DFT results

| compound | symmetry | system | experimental value | functional | remark | result |
|---|---|---|---|---|---|---|
| Pd₄SiAs(210) surface | Pnma | - | - | r2SCAN meta-GGA | - | work function 4.88 eV |
| ordered Hg₀.₂₅Zn₀.₇₅Se(103) surface | I4̄2m | - | - | r2SCAN+rVV10 | - | surface energy 0.62 J/m2 |
| Ga₇BiP₈Se₃₂ | I222 | - | - | optB86b-vdW | - | density 4.31 g/cm³ |
| YGdO₂ | P6₃/mmc | - | - | r2SCAN meta-GGA | - | surface energy of the lowest termination of the easiest face 0.88 J/m²; work function of the lowest termination of the easiest face 3.11 eV |
| Ru₇Th₄Sb₆(110) surface | Im3̄m | - | - | r2SCAN meta-GGA | - | surface energy 1.43 J/m2 |
| BiTe | P3̄m1 | - | volume 33.89 Å³/atom (diffraction) | optB86b-vdW | - | volume 34.7 Å³/atom |
| SnInCuS₄ | I4̄ | - | - | r2SCAN meta-GGA | - | energy of formation -0.55 eV/atom |
| HfWRe | Imma | (211) surface | - | r2SCAN meta-GGA | - | surface energy 3.23 J/m2 |
| BeHg₃Se₄ | I4̄2m | Co interstitial | - | r2SCAN+rVV10 | with one Hg atom pushed out of its site | volume that one added Co atom takes up 11.7 Å³ |
| Au₂Mg₃Sc | Pmc2₁ | - | - | r2SCAN meta-GGA | - | energy of formation -0.58 eV/atom |
| Ta₂BaO₆ | Pmma | - | - | HSE06 hybrid DFT | - | net moment 0.00 μB/atom |
| YBO3 | Pnma | - | - | HSE06 hybrid DFT | - | calculated band gap 6.72 eV |
| 2H-MoTe₂ | - | - | band gap 1.0 eV (2H) | G0W0 from r2SCAN | - | calculated band gap by G0W0 1.06 eV |
| Pb5Hf5O14 | P1 | - | - | r2SCAN+U+rVV10 | - | density 10.03 g/cm³; energy above competing phases 139 meV/atom |
| thortveitite (Sc₂Si₂O₇) | - | - | density 3.3 g/cm³ (thortveitite) | r2SCAN meta-GGA | - | density 3.39 g/cm³; cohesive energy 6.83 eV/atom |
| Fe₂ZrSi₂(116) surface | I4/mmm | - | - | r2SCAN meta-GGA | - | surface energy 1.98 J/m2 |